{"compound": "MoGeSi", "space_group": "I4mm", "system": "(100) surface, 4.9 Å film", "method": "DFT-PBE", "average DOS within approximately ±0.2 eV of the Fermi level [states/eV per atom]": 0.558}
{"compound": "orthorhombic ordered In0.8Ga0.2Sb", "space_group": "Imm2", "method": "PBEsol+D3(BJ)", "E_f [eV atom⁻¹]": -0.01}
{"compound": "lanthanum carbide", "system": "film, in (001) orientation,, approximately 13 Å thick, with Ge on the outermost C sites", "method": "PBE+D3(BJ)", "E_vac − E_F [eV]": 4.91}
{"compound": "GeSi9C2", "space_group": "P1", "system": "neutral Si vacancy (site 9 of 9), 24-atom cell, from the pure elements", "method": "DFT (r2SCAN)", "E_f [eV]": 2.57}
{"compound": "tetragonal ZnNaAs", "space_group": "P4/nmm", "method": "DFT-PBEsol", "V/N [Å3/atom]": 19.9}
{"compound": "cubic ordered Sn0.125Si0.875", "space_group": "P-43m", "method": "r²SCAN+rVV10+SOC", "theoretical widest band gap in the vicinity of the Fermi level [eV]": 0.300, "theoretical HOMO-LUMO energy gap ΔE_HL [eV]": 0.300}
{"compound": "trigonal MoHfS3Te", "space_group": "P3m1", "system": "neutral Vac_Te defect, 24 atoms/cell", "method": "DFT-PBE", "remark": "doubtful", "average DOS within approximately ±0.4 eV of the Fermi level [states/eV per atom]": 0.395}
{"compound": "orthorhombic MoWGe2Si2(010) slab", "space_group": "Amm2", "system": "film thickness 9.3 Å", "method": "DFT-PBE", "E_vac − E_F [eV]": 4.32}
{"compound": "breithauptite (nickel monoantimonide)", "method": "LAK", "average DOS within approximately ±0.4 eV of the Fermi level [states/eV per atom]": 0.504}
{"compound": "β-trisilicon tetranitride", "space_group": "P63/m", "system": "C_N defect (site 1 of 2), substituted fraction x = 1/16", "method": "WC", "total spin magnetic moment of the cell [μ_B]": 1, "max. atomic spin moment m_s [μ_B]": 0.668}
{"compound": "Nb4CP3", "space_group": "P3m1", "system": "neutral Nb vacancy (site 7 of 8), 48-atom cell, from the pure elements", "method": "DFT (LDA)", "E_f [eV]": 1.83}
{"compound": "Ge4H", "system": "freestanding sheet, Br substituted for the outermost H atoms", "method": "DFT-PBE", "mean distance to the closest neighbouring atom [Å]": 2.428, "z_max − z_min of the atomic positions [Å]": 15.51, "distance from a substituted site to the nearest host atom in the film [Å]": 2.339}
{"compound": "cubic hafnium(IV) silicate(110) slab", "space_group": "F-43m", "system": "film thickness 8.7 Å", "method": "PBE0@PBE", "theoretical minimum direct energy gap [eV]": 3.251}
{"compound": "nickel monoarsenide", "system": "film, in (11-20) orientation,, approximately 7 Å thick, with Co on the outermost Ni sites", "method": "DFT-PBEsol", "average DOS within approximately ±0.2 eV of the Fermi level [states/eV per atom]": 0.598}
{"compound": "sphalerite (zinc monosulfide)", "system": "(110) facet, film thickness 5.7 Å", "experiment": "ionisation energy = 7.5 eV ((110) face, photoemission)", "method": "PBEsol+D3", "VBM depth below vacuum [eV]": 6.00}
{"compound": "alpha-germanium", "method": "DFT (LDA)", "Γ-point frequency of the computational cell's topmost phonon branch [cm^-1]": 289.9}
{"compound": "marcasite iron ditelluride(010) slab", "space_group": "Pnnm", "system": "film thickness 9.2 Å", "method": "DFT-PBEsol", "remark": "doubtful", "E_vac − E_F [eV]": 4.76}
{"compound": "hexagonal AgAu", "space_group": "P-6m2", "method": "DFT-PBEsol", "average DOS within approximately ±0.2 eV of the Fermi level [states/eV per atom]": 0.288, "mean Fermi speed [10⁵ m/s]": 12.91}
{"compound": "hexagonal trilithium bismuthide(0001) slab", "space_group": "P63/mmc", "system": "film thickness 16.9 Å", "method": "DFT-PBEsol", "electron affinity [eV]": 2.42}
{"compound": "zinc-blende indium monophosphide", "space_group": "F-43m", "experiment": "volume = 25.41 Å³/atom (diffraction)", "method": "RPBE", "V/N [Å3/atom]": 27.1}
{"compound": "SrB6", "space_group": "Pm-3m", "system": "(110) surface, 8.9 Å film", "experiment": "SrB6 (Pm-3m): work function = 2.67 eV (thermionic emission)", "method": "DFT-PBE", "E_vac − E_F [eV]": 4.82}
{"compound": "ScGaAlN3", "space_group": "I4mm", "method": "DFT-PBEsol", "lattice parameter a [Å]": 3.048, "lattice constant c [Å]": 12.61, "crystallographic density D_x [g/cm3]": 5.205, "mean distance to the closest neighbouring atom [Å]": 2.030, "smallest interatomic separation [Å]": 1.982}
{"compound": "orthorhombic NiPtGe2", "space_group": "Pmc21", "method": "DFT-PBEsol", "average DOS within approximately ±0.2 eV of the Fermi level [states/eV per atom]": 0.265}
{"compound": "hexagonal vanadium(III) nitride", "space_group": "P63/mmc", "system": "neutral Va_V defect (site 2 of 2), 32 atoms/cell", "method": "DFT (LDA)", "average DOS within approximately ±0.4 eV of the Fermi level [states/eV per atom]": 0.514}